## BaScSn in P4/nmm, #129
SevenNet-l3i5 (machine-learned potential) results
remark: doubtful: it relaxed to a cell whose proportions differ from the given one's by over 8%; without LO-TO splitting
highest zone-center phonon frequency: 177 cm-1

## InAl3N4 in R3m
DFT (PBEsol) results
remark: without LO-TO splitting
highest zone-center phonon frequency: 819 cm-1

## CaGePt in Imm2, #44, at p = 1.5 GPa
SevenNet-0 (machine-learned potential) results
remark: without LO-TO splitting
highest zone-center phonon frequency: 200 cm-1

## BeCdSn2SbAs3 in Cm, -2.4% biaxial strain in the (001) plane
DFT (PBEsol) results
remark: without LO-TO splitting
highest zone-center phonon frequency: 506 cm-1

## Ti6N in P-31m
GFN1-xTB (tight binding) results
remark: without LO-TO splitting
highest zone-center phonon frequency: 328 cm-1

## ZnYGaSe2STe in P1, on the lattice of ZnInGaSe2STe
HISS results
remark: without LO-TO splitting
highest zone-center phonon frequency: 351 cm-1

## GaScIn2N4 in Cm, -2% biaxial strain in the (100) plane
MACE-MPA-0 (machine-learned potential) results
remark: without LO-TO splitting
highest zone-center phonon frequency: 570 cm-1

## Ba2O7Ta2 in Imma, #74, +1.2% [001]/[010] shear strain
DFT (PBEsol) results
remark: without LO-TO splitting
highest zone-center phonon frequency: 842 cm-1

## In3AlPAs3 in Cm
PET-OMat-S (machine-learned potential) results
remark: without LO-TO splitting
highest zone-center phonon frequency: 369 cm-1

## Ga2MnSe4 in I-4, #82, (001) plane strained biaxially by -3.6%
PET-OMat-S (machine-learned potential) results
remark: without LO-TO splitting
highest zone-center phonon frequency: 241 cm-1
experiment: unstrained Ga2MnSe4 (I-4): highest zone-centre phonon 255.3 cm⁻¹ (single crystal, 295 K, polarised Raman)

## CdHg3Te4 in I-42m, #121, at p = 3 GPa
BEEF-vdW results
remark: without LO-TO splitting
highest zone-center phonon frequency: 155 cm-1

## CH2ClF in P2_1, #4, at p = 4 GPa
rVV10 results
remark: without LO-TO splitting
highest zone-center phonon frequency: 3171 cm-1

## NbIrCuAl in F-43m
HSE06 hybrid DFT results
remark: without LO-TO splitting
highest zone-center phonon frequency: 287 cm-1

## AgBaIn2Zn in I4mm, #107
HSE06 hybrid DFT results
remark: without LO-TO splitting
highest zone-center phonon frequency: 143 cm-1

## K4Pt2S2SeTe in Cm, #8
DFT (PBEsol) results
remark: without LO-TO splitting
highest zone-center phonon frequency: 314 cm-1

## MnCoNi10 in C2/m
r2SCAN meta-GGA results
remark: without LO-TO splitting
highest zone-center phonon frequency: 309 cm-1

## NiPPd in P-62m, #189, constrained to the FeNiP lattice
DFT (PBEsol) results
remark: without LO-TO splitting
highest zone-center phonon frequency: 466 cm-1

## Lu3S2Sb2Y in Cm, #8
r2SCAN meta-GGA results
remark: without LO-TO splitting
highest zone-center phonon frequency: 260 cm-1

## CMgNiRh2 in P4/mmm, #123, (110) plane strained biaxially by -2.4%
DFT (PBEsol) results
remark: without LO-TO splitting
highest zone-center phonon frequency: 668 cm-1

## BaGaPd in P4/nmm, #129
MACE-MPA-0 (machine-learned potential) results
remark: without LO-TO splitting
highest zone-center phonon frequency: 170 cm-1

## InGaAlN3 in P63mc
PET-OMat-S (machine-learned potential) results
remark: without LO-TO splitting
highest zone-center phonon frequency: 744 cm-1

## AlBiO6Sr2 in I4/m, #87
DFT (PBEsol) results
remark: without LO-TO splitting
highest zone-center phonon frequency: 703 cm-1

## SnB2TiS6 in R-3
DFT (PBEsol) results
remark: without LO-TO splitting
highest zone-center phonon frequency: 814 cm-1

## Cd5Se4Te in R3m, #160
Stillinger-Weber (force field) results
remark: without LO-TO splitting
highest zone-center phonon frequency: 254 cm-1